Formula	Space group	Case	Functional	Formation energy [eV/atom]	measured
Na2LuBiS4	I-4m2	-	r2SCAN+rVV10	-1.47	-
Ba3P2S8	P-3m1	-	r2SCAN+rVV10	-1.51	-
AlOF	P-3	treated as non-magnetic	r2SCAN+rVV10	-3.54	-
Ti2Ni9Sn	R-3m	-	r²SCAN	-0.32	-
SrFe(CN)4	C2/m	-	r²SCAN	-0.07	-
RhTe4	P21/c	-	r2SCAN+rVV10	-0.26	-
Gd2Te3	R-3	-	r2SCAN+rVV10	-1.55	-
Mn2(SO4)3	P1	-	r2SCAN+U	-1.66	Mn2(SO4)3 (phase not stated): formation enthalpy = -1.62 eV/atom (298 K)
Mn3CoGa	P213	-	r²SCAN	-0.15	-
Zr5Pb	P-62m	-	r²SCAN	-0.09	-
beta-NaFeO2	-	-	r2SCANh	-1.87	formation enthalpy = -698.3 kJ/mol (orthorhombic, 298 K)
BaCo2Ga4	Cmmm	-	r²SCAN	-0.15	-
K2AgNbS4	Fddd	-	r2SCAN+rVV10	-1.16	-
Cu2ZnSiPo4	I-4	-	HSEsol	-0.05	-
CuGaI4	Pc	-	r2SCAN+rVV10	-0.45	-
Li2VO3	P-1	-	r2SCAN+U	-2.46	-
LiCuS	Ibam	-	r2SCAN+rVV10	-0.81	-
KLi2AlH6	I4/mmm	-	r²SCAN	-0.24	-
GdSF	P4/nmm	-	r2SCAN+rVV10	-3.36	-
MgZn2Be2Se5	C2	-	r2SCANh	-1.03	-
Ti5Mn3N	P4/mmm	-	r²SCAN	-0.55	-
Bi2O3	R-3m	-	PBE	-0.97	Bi2O3 (P21/c): formation enthalpy = -573.9 kJ/mol
NaLi2Sc3F12	P3	-	r²SCAN	-3.83	-
RbBF4	F-43m	-	r²SCAN	-3.22	RbBF4 (Pnma): formation enthalpy = -1880 kJ/mol (298.15 K, National Bureau of Standards critical evaluation of thermochemical measurements)
BiO2	C2/c	-	PBE	-0.98	-
BaLu2ZnO5	I4/mcm	-	r²SCAN	-3.10	-
Co(OH)2	C2/m	-	r2SCAN+U	-1.16	Co(OH)2 (phase not stated): formation enthalpy = -539.7 kJ/mol (precipitated)
NiO(OH)	P21	-	r2SCAN+U	-1.00	NiO(OH) (phase not stated): formation enthalpy = -391.2 kJ/mol, or -1.014 eV/atom (298 K)
BiGeTe3	P-31m	-	r2SCAN+rVV10	-0.19	-
Hg4F9	P-42m	-	r²SCAN	-1.43	-
AsF5	I4/m	-	r2SCAN+rVV10	-2.22	-
Li2PrSb2	P4/nmm	-	r2SCAN+rVV10	-0.88	-